Computed values

FeCu4S4 (#121) (+3% uniaxial deformation along [001]) was studied in PBEsol, where its atomic volume equals 16.2 A^3/atom.
Within MACE-MPA-0+D3(BJ) (machine-learned potential), ordered LaHf0.5Zr0.5NO2 (#5) is found to have an atomic volume of 14.0 A^3/atom.
Within LDA, NiRh2 (Immm) is found to have an atomic volume of 12.3 A^3/atom.
Within PET-MAD-S 1.6 (machine-learned potential), Na4ZnAs2 (#166) is found to have an atomic volume of 26.4 A^3/atom.
Al3PBi2 (#156) was studied in r2SCAN, where its atomic volume equals 27.9 A^3/atom.
Within PBEsol, TeO3 (#167) (+1% uniaxial deformation along [0001]) is found to have an atomic volume of 11.7 A^3/atom. Experimentally, unstrained TeO3 (R-3c) has a volume of 11.27 Å³/atom (diffraction).
Mg2PtO4 (Cmmm) was studied in r2SCAN, where its atomic volume equals 11.0 A^3/atom.
Within PET-OMAD-S+D3(BJ) (machine-learned potential), ordered InPSTe1.5Se1.5 (#1) (remark: doubtful: it relaxed to a cell whose proportions differ from the given one's by over 8%) is found to have an atomic volume of 26.4 A^3/atom.